[DFT-r2SCAN] In4P2AsSb (Cm), (010) surface, 6.6 Å film (remark: doubtful: it includes the strain energy of another functional's geometry): E_surf = 0.61 J/m²
[DFT-r2SCAN] WMoP3As (Cm, monoclinic), Vac_{W} (q = 0), pure-element reservoirs, 36-atom supercell (remark: doubtful: it includes the strain energy of another functional's geometry): formation energy E_f = 2.08 eV
[DFT-PBEsol] gallium aluminum antimonide (GaAl5Sb6) (Pm, monoclinic), Vac_{Sb} (q = 0) (site 3 of 6), 24 atoms per supercell: average outward breathing displacement of the defect's nearest neighbours = -0.254 Å, max. displacement of host atoms = 0.806 Å
[DFT-r2SCAN] Hf2TaNbN4 (P3m1), neutral Ta-on-Nb antisite, 32-atom cell: DOS within ~0.4 eV of EF = 0.229 states/eV per atom
[PET-OMAD-S (machine-learned potential)] Si3Ge (Cc): V/N = 18.6 Å^3/atom
[PET-OMat-S (machine-learned potential)] AuCu3-type ScPd3: V/N = 16.1 Å^3/atom; vs experiment: volume = 15.63 Å³/atom (diffraction)
[LAK] niobium phosphide (NbP) (I4_1md, tetragonal), (110) facet, 5.9 Å thin film: EA = 3.78 eV
[rev-vdW-DF2] HfSe2 (P-3m1), P substituting for Se, under -0.75% of biaxial strain in the (0001) plane, 1 in 18 (remark: doubtful: it includes the strain energy of another functional's geometry): energy of substitution = 1.73 eV
[DFT-PBEsol] In6P3Sb2As (Cm, monoclinic): a-axis length = 7.492 Å, lattice constant b = 13.00 Å, lattice parameter c = 7.521 Å, density = 5.288 g/cm^3, average nearest-neighbour interatomic distance = 2.602 Å, β (conventional cell) = 109.3 °
[SevenNet-0 (machine-learned potential)] Li2Pd4BiAsO8 (P4mm, tetragonal): V/N = 13.3 Å^3/atom
[GFN1-xTB (tight binding)] aluminum indium gallium nitride (AlIn2Ga3N6) (Cm, monoclinic): aggregate compressional wave velocity VP = 5.183 km s⁻¹, speed of sound (shear waves, polycrystal) = 2.754 km s⁻¹, elastic Debye temperature θD = 378.9 K
[DFT-PBE] sodium manganese oxide (Na5MnO4) (Pmn2_1, orthorhombic), N_{O} (site 1 of 3), N doping level: 6.25%: net magnetic moment of the simulation cell (spin only) = 15 μB, highest spin magnetic moment among all atomic sites = 2.783 μB
[optB88-vdW] HfTiS4 (Pc): computed largest energy gap near the Fermi level = 0.335 eV, computed HOMO-LUMO gap = 0.335 eV
[DFT-PBE] Ga2PAs (P-4m2, tetragonal): a-axis length = 3.978 Å, lattice parameter c = 11.24 Å
[LAK] α-PbO2-type SnO2 (Pbcn, orthorhombic), (001) facet, 13.1 Å thin film: EA = 6.40 eV; vs experiment: SnO2 (P42/mnm): electron affinity = 4.3 eV
[PBE+D3(BJ)] gallium aluminum nitride (GaAlN2) (Cm, monoclinic), Vac_{N} (q = 0) (site 5 of 6), pure-element reservoirs, 36-atom supercell (remark: doubtful: it includes the strain energy of another functional's geometry): formation energy E_f = 5.27 eV
[DFT-r2SCAN] MnP-type CrP (Pnma), (001) surface, 11.9 Å film: magnetization M = 0.82 μ_B/atom
[DFT (LDA)] Ni2AlAs (Pmn21), (100) surface, 10.6 Å film: DOS(EF) = 0.420 states/eV per atom
[PBE+D3(BJ)] MoAsBr (R3m, rhombohedral), 2D sheet, 1L (remark: doubtful): ionization potential (IP) = 5.90 eV
[LAK] B1 TaC, Vac_{C} (q = 0), 32 atoms per supercell: DOS within ~0.4 eV of EF = 0.294 states/eV per atom
[HSE06@PBE] SiO2, (0001) film, about 7 Å thick: computed band gap = 5.53 eV
[DFT-PBEsol] scandium indium aluminum nitride (ScInAlN3) (P3m1, trigonal), Vac_{N} (q = 0) (next to 3 In and 3 Sc), -1.5% biaxial (0001) strain, 24-atom supercell, elemental reference states: formation energy E_f = 2.66 eV
[DFT-PBEsol] intermetallic AuBi2, thin (111)-oriented layer, ≈8 Å thick, Bi → Sn substitution at the outermost Bi sites (remark: doubtful): DOS within ~0.2 eV of EF = 0.312 states/eV per atom
[DFT (LDA)] Al2InB3N6 (P31m, trigonal) (remark: doubtful: the cell and its end members may not have kept one structure): excess enthalpy over a mechanical mixture of P3m1 AlBN2 and P3m1 InBN2 = 9.509 meV per atom